DFT results

## Li2KI3 in P-4m2, at 4 GPa
PBEsol+D3(BJ) results
calculated energy band gap: 3.6 eV

## antiperovskite SnBa<sub>3</sub>O
HSE06 results
calculated energy band gap: 0.0 eV

## NiSn4 in I4/mmm, +2.4% biaxial strain in the (001) plane
r2SCAN results
average DOS within approximately ±0.2 eV of the Fermi level: 0.497 states/eV per atom
elastic strain energy: 12.14 meV/atom
⟨σ<sub>∥</sub>⟩ (tension positive): 3.247 GPa

## Ta2VMo3 in P4/mmm
PBEsol results
calculated energy band gap: 0.0 eV

## BaAgZn<sub>2</sub> intermetallic in R-3m
SCAN results
average DOS within approximately ±0.2 eV of the Fermi level: 0.590 states/eV per atom
⟨v<sub>F</sub>⟩: 5.530 10⁵ m/s

## indium aluminum gallium telluride (In<sub>2</sub>AlGaTe<sub>4</sub>) in I-42m
HSE06 results
average DOS within approximately ±0.2 eV of the Fermi level: 0.116 states/eV per atom

## Ta2CrRh9 in P-3m1
r2SCAN results
lowest optical phonon frequency at Γ (imaginary shown as negative): 96.90 cm-1

## potassium hexafluoroplatinate(IV) in Fm-3m
r2SCAN results
cell volume per atom: 16 Å³/atom
lab value: K2PtF6 (P-3m1): volume = 14.81 Å³/atom (diffraction)

## 8H-silicon carbide in P6<sub>3</sub>mc, biaxial ε<sub>∥</sub> = -0.5%, (0001) plane
GFN1-xTB (tight binding) results
elastic strain energy: 0.877 meV/atom
⟨σ<sub>∥</sub>⟩ (tension positive): -2.500 GPa

## Si<sub>5</sub>C<sub>3</sub> in R3m, uniaxial ε_[0001] = +2%, ε<sub>⊥</sub> = 0
PBEsol results
lowest optical phonon frequency at Γ (imaginary shown as negative): 85.40 cm-1

## SiGe<sub>3</sub>O<sub>8</sub> in C2/m
r2SCAN results
remark: without LO-TO splitting
maximum zone-center phonon frequency (no LO-TO splitting): 880 cm-1

## MgAu3In2 in P-3m1
r2SCAN results
calculated energy band gap: 0.0 eV

## AlIn<sub>2</sub>NAs<sub>2</sub> in P3m1, at the lattice parameters of In<sub>2</sub>AlNSb<sub>2</sub>
HSE06 results
average DOS within approximately ±0.2 eV of the Fermi level: 0.086 states/eV per atom

## Sr₂AsBr in R3̄m, #166, +1.2% biaxial strain in the (0001) plane
PBE0 results
calculated direct gap E<sub>g</sub>,dir: 2.716 eV

## Bi<sub>4</sub>Se<sub>4</sub>I<sub>3</sub>Br in Cm
r²SCAN+D3(BJ) results
D<sub>calc</sub>: 6.347 g/cm3
mean nearest-neighbour distance: 2.934 Å
length of lattice vector a: 13.43 Å
lattice parameter b: 8.402 Å
unit cell dimension c: 9.887 Å
β angle of the conventional unit cell: 130.9 degrees

## beta-beryllium oxide
HSE06 results
calculated energy band gap: 9.1 eV
lab value: BeO (P63mc): band gap = 10.6 eV

## cesium calcium tantalum oxide (CsCa<sub>2</sub>TaO<sub>5</sub>) in Immm
CAM-B3LYP results
remark: without LO-TO splitting
maximum zone-center phonon frequency (no LO-TO splitting): 745 cm-1

## ZrBr4 in P2/c
MACE-MPA-0+D3(BJ) (machine-learned potential) results
cell volume per atom: 32 Å³/atom

## strontium palladium antimonide (SrPdSb) in P-6m2
r2SCAN results
remark: without LO-TO splitting
maximum zone-center phonon frequency (no LO-TO splitting): 191 cm-1

## strontium cadmium bismuth fluoride (SrCdBiF) in P4/nmm
HSE06 results
length of lattice vector a: 4.531 Å
unit cell dimension c: 9.691 Å
D<sub>calc</sub>: 7.146 g/cm3
mean nearest-neighbour distance: 2.778 Å
minimum first-shell coordination distance d<sub>min</sub> of Cd: 2.986 Å
largest Cd–ligand distance in the first coordination shell: 3.204 Å

## YScW<sub>10</sub> intermetallic in C2/m
GAM results
formation energy per atom: 0.3 eV per atom

## TiSi<sub>4</sub>C<sub>5</sub> in P3m1
r2SCAN results
cell volume per atom: 11 Å³/atom

## lithium lutetium niobium oxide (LiLu<sub>2</sub>NbO<sub>6</sub>) in R3
HSE06 results
calculated direct gap E<sub>g</sub>,dir: 5.655 eV

## zirconium tantalum carbide (ZrTa<sub>3</sub>C<sub>4</sub>) in I4/mmm
SevenNet-l3i5 (machine-learned potential) results
remark: without LO-TO splitting
maximum zone-center phonon frequency (no LO-TO splitting): 629 cm-1

## osmium ruthenium iron phosphide (OsRuFe<sub>2</sub>P<sub>8</sub>) in C2/m
mBJ results
calculated energy band gap: 0.7 eV

## BaCuGa<sub>3</sub> intermetallic in I4mm
PBEsol results
basal-plane ρλ: 10.96 10⁻¹⁶ Ω m²
bulk resistivity × MFP, c direction: 19.72 10⁻¹⁶ Ω m²
ν<sub>VRH</sub>: 0.266
longitudinal wave velocity of the polycrystalline aggregate: 4.020 km s⁻¹
transverse wave speed c<sub>T</sub> in a polycrystalline solid: 2.270 km s⁻¹
Debye temperature (elastic): 274.2 K

## vanadium molybdenum sulfide (VMo<sub>2</sub>S<sub>4</sub>) in C2/m
HSE06 results
remark: not the ground state
average DOS within approximately ±0.4 eV of the Fermi level: 0.189 states/eV per atom
spin polarisation near the Fermi level: 2.01 %
maximum local spin moment: 2.484 Bohr magnetons

## zirconium tin oxide (ZrSnO<sub>4</sub>) in Cmmm, at 2 GPa
rigid-ion Morse (force field) results
remark: without LO-TO splitting
maximum zone-center phonon frequency (no LO-TO splitting): 908 cm-1

## LaHfSbO6 in P312
SevenNet-0+D3(BJ) (machine-learned potential) results
formation energy per atom: -2.9 eV per atom

## Ga<sub>3</sub>AsSb<sub>2</sub> in P3m1, at 4 GPa
optB86b-vdW results
average DOS within approximately ±0.2 eV of the Fermi level: 0.031 states/eV per atom

## magnesium cyanamide in R-3m, at 16 GPa
r2SCAN results
volume change: -11.71 %

## tin silicide (SnSi<sub>3</sub>) in Pmmn, biaxial ε<sub>∥</sub> = -2.25%, (010) plane
LDA results
cell volume per atom: 22 Å³/atom